At the DFT (PBEsol) level, Ge3C [P3m1] shows a density of states N(E) averaged over approximately E_F ± 0.2 eV of 0.168 states/eV per atom.

At the revPBE level, a neutral S vacancy (3-fold site) in HfGeZr2S8 [P-42m] (24-atom cell, from the pure elements) (remark: doubtful: it includes the strain energy of another functional's geometry) shows an E_f of 1.3 eV.

At the DFT-LDA level, Cu2AlInSn2O8 [C2/m] shows a density of states N(E) averaged over approximately E_F ± 0.4 eV of 0.234 states/eV per atom, a maximum spin magnetic moment on a single atom of 0.000 μB and a ΔH_mix relative to CuInSnO4 (Imma) and CuAlSnO4 (Imma) of 7.466 meV/atom.

According to MACE-MPA-0 (machine-learned potential), a (10-10)-oriented surface of LuSc2N3 [P-3m1] (film 5.6 angstroms in thickness) has a surface energy γ of 2.5 J/m^2.

At the DFT-LDA level, the point defect F(O) (2-fold site) in Na3NO3 [I4cm] (with 8.33% fluorine) shows a calculated max. energy gap near E_F of 0.522 eV and a calculated occupied-unoccupied gap of 0.522 eV.

According to DFT (PBEsol), double perovskite barium neodymium niobate has a unit cell dimension a of 10.36 Å, a lattice constant b of 5.985 Å, a unit-cell parameter c of 6.052 Å and a conventional unit-cell parameter β of 125.3 °. When Ba2NdNbO6 (C2/m) is measured, b = 6.045 Å (X-ray powder diffraction, on the paper's own axes).

At the HSE06@PBE level, a nanosheet of Ga2SeS [R3m] (2 layers thick) (remark: doubtful) shows a conduction band minimum below the vacuum level of 3.9 eV.

At the PBE+D3(BJ) level, a nanosheet of HfSSe [P3m1] (4 layers thick) (remark: doubtful) shows a conduction band minimum below the vacuum level of 5.2 eV.

According to SevenNet-0 (machine-learned potential), Bi3SbSn4O14 [R-3m] has a compression modulus of 154 GPa.

According to DFT-LDA, the point defect Se(As) (site 2 of 2) in Ga5As4Bi [Cm] (1 of 12 replaced) (remark: doubtful: it includes the strain energy of another functional's geometry) has an energy of substitution of 0.3 eV.

At the DFT (PBE) level, CaMgZn4As4 [P2/m] shows a calculated occupied-unoccupied gap of 0.098 eV.

At the rVV10 level, a nanosheet of SnBiSbTe4 [R-3m] (1 ML) (remark: doubtful) shows an ionisation energy of 5.2 eV.

At the DFT-LDA level, a nanosheet of 2H-niobium diselenide (2 layers thick) shows a density of states N(E) averaged over approximately E_F ± 0.2 eV of 0.854 states/eV per atom.

At the SCAN level, a (100)-oriented surface of Ga2AlP3 [Imm2] (film 3.9 angstroms in thickness) (remark: doubtful: it includes the strain energy of another functional's geometry) shows a surface energy γ of 0.8 J/m^2.

At the PW91 level, a (111)-oriented surface of L12 Pt3Zn (film 4.5 angstroms in thickness) (remark: doubtful: it includes the strain energy of another functional's geometry) shows a surface energy γ of 1.4 J/m^2.

At the MACE-MPA-0+D3(BJ) (machine-learned potential) level, the point defect O(N) (site 2 of 2) in β-germanium nitride (1 of 16 replaced) shows an energy of substitution of -1.7 eV.

At the DFT-LDA level, a slab model of the (110) surface of PtFe (approximately 8 Å thick) shows a density of states N(E) averaged over approximately E_F ± 0.2 eV of 1.159 states/eV per atom, an electron spin polarization in an energy window around E_F of -49.96 % and a maximum spin magnetic moment on a single atom of 3.057 μB.

According to DFT (PBEsol), the (100) surface of GeSiN2O [P21] (9.6 Å film) has a mean nearest-neighbor separation of 1.692 Å, a slab thickness d between the centres of the outermost atoms of 8.122 Å and a shortest interatomic distance d_min of 1.618 Å.

According to DFT (PBEsol), a (110)-oriented surface of Ru2PtNi [Pmmm] (film 8.7 angstroms in thickness) has a surface energy γ of 2.3 J/m^2.

According to r²SCAN+SOC, the point defect Sb(Si) (next to 2 Ge, 3 Si and 5 W) in W3Ge2Si4 [C2/m] (1 of 12 replaced) has a density of states N(E) averaged over approximately E_F ± 0.4 eV of 0.178 states/eV per atom.

At the PBE+D3 level, a (11-20)-oriented surface of cesium dichloroiodide (CsICl2) [R-3m] (film 9.0 angstroms in thickness) (remark: doubtful: it includes the strain energy of another functional's geometry) shows a surface energy γ of 0.2 J/m^2.

According to DFT (PBEsol), the (110) surface of Cs2Ga2Br3Cl3 [Fmm2] (11.3 Å film) has an ionisation energy of 5.5 eV.

According to DFT-LDA, Mo3Se5S [Cm] has a directionally averaged hole effective mass (harmonic mean) of 0.823 m_0.

According to HSE06@PBE, MgGe2O5 [Cmcm] has a calculated band gap of 3.7 eV.